DFT results

SrAl₂ZrO₆ (space group I4̄2m); LAK; computed minimum direct band gap: 3.317 eV
CsBa₂AsCl₂ (space group P6̄m2); revTPSS; computed minimum direct band gap: 1.255 eV
Tl2TeCl6 (space group Fm-3m), -2% uniaxial strain along [001]; DFT-LDA; computed minimum direct band gap: 2.394 eV
ordered W₀.₅Mo₀.₅S₂ (space group P6̄m2), biaxial ε∥ = -1%, (0001) plane; rev-vdW-DF2; computed minimum direct band gap: 1.650 eV; vs experiment: unstrained W0.5Mo0.5S2 (alloy, P63/mmc): smallest direct gap = 1.85 eV (photoluminescence)
Ti₂N₂FBr, two-dimensional crystal, +0.5% equibiaxial in-plane strain; HSE06 hybrid DFT; computed minimum direct band gap: 1.610 eV
MgTiGeO₅ (space group Amm2), +4.5% equibiaxial strain in (100), other strain components zero; HSEsol; computed minimum direct band gap: 3.930 eV
CdZnO2 (space group P3m1), at 20 GPa; HSE06 hybrid DFT; computed minimum direct band gap: 0.361 eV
GaAlO₃ (space group R32), biaxial ε∥ = -2%, (0001) plane; HSE06@PBE; computed minimum direct band gap: 6.283 eV; vs experiment: GaAlO3 (alloy, R-3c): band gap = 6.45 eV (film, XPS energy-loss onset)
LaBiAl₂O₆ (space group I4̄2m), uniaxial strain ε = +0.75% along [100]; GGA-PBEsol; computed minimum direct band gap: 2.567 eV
rhombohedral lanthanum aluminate (space group R3̄c), 2 GPa; GGA-PBE; computed minimum direct band gap: 3.908 eV; vs experiment: LaAlO3 (perovskite, R-3c) at ambient pressure: band gap = 5.6 eV
tin disulfide (space group I4̄2d), [001]–[110] shear strain: +1.2%; PBE0@PBE; computed minimum direct band gap: 3.249 eV; vs experiment: unstrained SnS2 (P-3m1): smallest direct gap = 2.88 eV (optical measurement)
CsPb₂Br₅ (space group I4/mcm); DFT-LDA; computed minimum direct band gap: 3.087 eV
zinc blende ZnS (space group F4̄3m), +2.4% equibiaxial strain in (001), other strain components zero; PBEsol0; computed minimum direct band gap: 3.476 eV; vs experiment: unstrained ZnS (F-43m): band gap = 3.7 eV (295 K, optical transmission)
Mg₃CdZn₂S₆ (space group P3m1); HSE06@PBE; computed minimum direct band gap: 2.866 eV
Cd₂MgSe₃ (space group P3m1); GGA-PBEsol; computed minimum direct band gap: 0.954 eV
CdGe₂Br₆ (space group P3̄m1); HSE06@PBE; computed minimum direct band gap: 3.044 eV
Bi₂VAsO₈ (space group I4̄); HSEsol; computed minimum direct band gap: 3.652 eV
ordered Hf₀.₅Zr₀.₂₅Ti₀.₂₅O₂ (space group P4̄2m); PBEsol0; computed minimum direct band gap: 5.886 eV
WSeTe, two-dimensional crystal; r2SCAN meta-GGA; computed minimum direct band gap: 1.425 eV
norsethite BaMgC₂O₆ (space group R3̄m), initial symmetry R3̄m; DFT-LDA; computed minimum direct band gap: 4.102 eV
ordered In₀.₅Al₀.₂₅Ga₀.₂₅P₀.₇₅As₀.₂₅ (space group Pmm2), 3 GPa; PBE+D3; computed minimum direct band gap: 1.061 eV
K₂PtC₂ (space group P3̄m1); HSE06@PBE; computed minimum direct band gap: 1.696 eV
Ca3Al2N4 (space group C2/c), +2% uniaxial strain along [001]; HSE06@PBE; computed minimum direct band gap: 4.078 eV
CdZnSe2 (space group R3m); GGA-PBEsol; computed minimum direct band gap: 0.483 eV; vs experiment: CdZnSe2 (alloy, F-43m): band gap = 2.1 eV (experimental value quoted from Adachi's 2009 compilation)
MgSn₅O₆ (space group Cm), 3 GPa; HSE06@PBE; computed minimum direct band gap: 1.447 eV
ordered Mg₀.₅Cd₀.₅Te (space group P3m1), [11̄00]–[0001] shear strain: +4.5%; r2SCAN meta-GGA; computed minimum direct band gap: 1.720 eV
In3GaAs4 (space group P-43m); HSE06 hybrid DFT; computed minimum direct band gap: 0.331 eV; vs experiment: In0.75Ga0.25As (alloy, F-43m): band gap = 0.57 eV (12 K, band-to-band photoluminescence peak)
wurtzite InP (space group P63mc); GW (G0W0@PBE); computed minimum direct band gap: 0.964 eV; vs experiment: InP (P63mc): band gap = 1.42 eV (nanostructure, 300 K, photoluminescence)
yttrium scandate (space group R32); HSEsol; computed minimum direct band gap: 6.148 eV
ordered Cd₀.₂₅Zn₀.₇₅S₀.₆₂₅Se₀.₃₇₅ (space group P3m1); GGA-PBEsol; computed minimum direct band gap: 0.767 eV
ordered Mg₀.₅Cd₀.₅Se₀.₂₅Te₀.₇₅ (space group Fmm2); HSE06@PBE; computed minimum direct band gap: 2.172 eV
MoSeTe (space group P6̄m2); PBE+D3(BJ); computed minimum direct band gap: 0.689 eV